crystal & symmetry & case & functional & remark & result & observed \\
\hline
Mg₂Zr₃O₈ & C2/m & - & r2SCAN & - & depth of the self-trapped hole's level 2.51 eV; hole self-trapping energy 0.852 eV & - \\
kesterite AgCuZnSnSe₄ (1 0 1) surface & - & - & r2SCAN & on the Se side of (101), next to Se and Zn & barrier to splitting adsorbed H2 in r2SCAN 0.90 eV; barrier to splitting gaseous H2 in r2SCAN 0.837 eV; energy of H2's fragments side by side in r2SCAN 0.74 eV; transition-state energy for splitting H2 in r2SCAN 0.84 eV & - \\
SrBe₃O₄ & P6̄2c & - & r2SCAN & - & formation energy -2.99 eV per atom & - \\
Cr₃Te₄ & C2/m & - & r2SCAN & - & bulk modulus 53 GPa & bulk modulus = 43 GPa (powder, synchrotron XRD in diamond anvil cell to 30 GPa) \\
Y₂Ni₃IrGe₄ (1 1 2) surface & P4mm & - & r2SCAN & - & adsorption energy of F by r2SCAN -1.614 eV & - \\
SrAu₂ & Imma & - & LDA & - & density 11.64 g/cm³; energy above competing phases -48 meV/atom; states at Fermi level 0.29 per eV per atom & - \\
zinc hexafluorostannate & R3̄ & - & r2SCAN+rVV10 & - & magnetic moment 0.00 μB per atom & - \\
LiTaO₂ & P6₃/mmc & neutral vacancy on the O sublattice (V_{O}), O-rich & r2SCAN & - & formation energy 6.00 eV & - \\
SrSn₂P₂ & R3̄m & - & r2SCAN & - & magnetic moment 0.00 μB per atom & - \\
PdCu6 & R-3m & (10-17) surface & the study of adsorption in BEEF-vdW (on RPBE's structures) & - & spread of the adsorption energy of H over BEEF-vdW's ensemble 0.10 eV; spread of the adsorption energy of CO over BEEF-vdW's ensemble 0.12 eV; spread of the adsorption energy of H less that of CO over BEEF-vdW's ensemble 0.06 eV & - \\
LiTl₃O₂ & C2/m & against: GaAs & G0W0 from r2SCAN & - & calculated band gap by G0W0 1.63 eV & - \\
vacancy-ordered double perovskite thallium zirconium chloride & - & - & HSE06 & - & calculated least direct gap 4.69 eV; calculated band gap with spin-orbit coupling 4.50 eV & - \\
GeI2 & R-3m & - & r2SCAN+rVV10 & - & volume 35.9 Å³ per atom & GeI2 (P-6m2): volume = 32.94 Å³/atom (diffraction) \\
YAgSb₂ & P4/nmm & - & r2SCAN & - & shear modulus 33 GPa; Young's modulus 85 GPa & - \\
TiFeGe₂ & Pbam & dilute Bi impurity & r2SCAN & - & heat of solution of Bi 1.63 eV; heat of solution of Bi at saturation 1.63 eV; change of volume by one atom of Bi 11.2 Å³ & - \\
Sc₃SiTe₂ (1 0 1̄) surface & C2/m & - & r2SCAN & - & work function 3.67 eV & - \\
AlSiTe (0001) surface & R3̄m & - & HSE06, as a correction to r2SCAN+rVV10 & - & ionisation energy by HSE06 4.69 eV; electron affinity by HSE06 at the most stable face 3.41 eV & - \\
Mg₂Mn₃O₈ & P6₃mc & - & HSE06 & the magnetic order is undecided & magnetic moment 0.69 μB per atom & - \\
Li2PtGa & F-43m & - & r2SCAN & - & shear modulus 37 GPa; Young's modulus 97 GPa & - \\
TiNbAlC & P3̄m1 & - & r2SCAN & - & elongation of the equilibrium shape 1.14; flatness of the equilibrium shape 1; share of the equilibrium shape on its main form of face 40 %; mean surface energy of the equilibrium shape 2.30 J/m²; formation energy of a 5 nm particle -0.434 eV per atom; sphericity of the equilibrium shape 0.93 & - \\
Na₂Pb₃Br₈ (022̄1) surface & R3̄m & - & r2SCAN+rVV10 & - & surface energy 0.26 J/m² & - \\
Gd2ZrO5 & Cmcm & interstitial Ni & r2SCAN & - & binding energy of one added Ni atom -1.84 eV; volume that one added Ni atom takes up 2.8 Å³; change of the cell's net moment with one Ni atom added 0.00 μB & - \\
TiSeI (0 0 1) surface & P2₁/m & - & r2SCAN+rVV10 & - & work function 5.03 eV & - \\
BaSr₂Al₅ & P6₃/mmc & - & r2SCAN & - & density 3.41 g/cm³; energy above competing phases -10 meV/atom; cohesive energy 3.26 eV/atom; states at Fermi level 0.39 per eV per atom & - \\